First-principles data

In experiments on HfO2 (P21/c), the volume is 11.53 Å³/atom (diffraction). MACE-MPA-0+D3(BJ) (machine-learned potential) predicts that o-HfO₂ (space group No. 29) has a volume of 11 A^3/atom.
In the lab, undoped SiC (6H) shows a band gap of 3.02 eV (below 5 K). r²SCAN+rVV10 gives Bi substituting for Si in SiC (space group I-4m2) (under +0.5% of biaxial strain in the (001) plane, 1 in 16) a calculated max. energy gap near E_F of 1.666 eV and a calculated HOMO-LUMO gap of 0.000 eV.
DFT-LDA gives a free-standing 2D crystal of W₂MoS₅Se (space group No. 8) (thickness of 2 layers) a hole effective mass (harmonic mean over directions) of 0.984 mₑ.
DFT-LDA gives a free-standing 2D crystal of Sn₂Ge₂SeTe₃ (space group No. 6) (thickness of 2 layers) (remark: doubtful) an electron affinity χ of 3.9 eV.
DFT (PBE) gives Al substituting for Zn in BeZnSe2 (space group I-42d) (1 in 8) (remark: doubtful: the moment doesn't fit the electron count, so bands are partly filled on this k-mesh) a net μ_spin per cell of 0.523 μ_B and a largest atomic spin magnetic moment of 0.091 μ_B.
DFT (PBE) predicts that a Se atom occupying a Cl lattice site (Se(Cl)) (next to 4 Bi, 4 Cl, 4 F and 1 Na) in NaBiF₂Cl₂ (space group No. 99) (1 out of 8) has a calculated max. energy gap near E_F of 1.675 eV and a calculated HOMO-LUMO gap of 0.493 eV.
DFT-LDA gives a neutral S vacancy (site 3 of 8) in NbWMo2S8 (space group P1) (24-atom cell, from the pure elements) (remark: doubtful: it includes the strain energy of another functional's geometry) a ΔE_f of 4.0 eV.
PW91 predicts that a SrCd₂P₂(0001) slab (space group No. 164) (t_film = 7.3 Å) has a valence band maximum below the vacuum level of 4.2 eV.
DFT (r2SCAN) gives a neutral Ta vacancy (site 2 of 2) in HfTa2NbC4 (space group P2/m) (32-atom cell) a N(E) within ~0.4 eV of E_F of 0.242 states/eV per atom.
PBE+D3(BJ) predicts that PbGeAs₂ (space group No. 8) has a ΔE_f of 0.1 eV atom⁻¹.
DFT (PBE) predicts that Zn substituting for Au in AuSb2 (space group Pa-3) (12.5% Zn) has a N(E) within ~0.4 eV of E_F of 0.416 states/eV per atom.
Measurements on SiO2 (quartz, P3121) find a mean surface energy of 0.78 J/m² (powder). DFT (PBE) predicts that the (0001) surface of α-quartz SiO2 (space group P3221) (7.3 Å film) (remark: doubtful: it includes the strain energy of another functional's geometry) has a surface formation energy of 2.3 J m-2.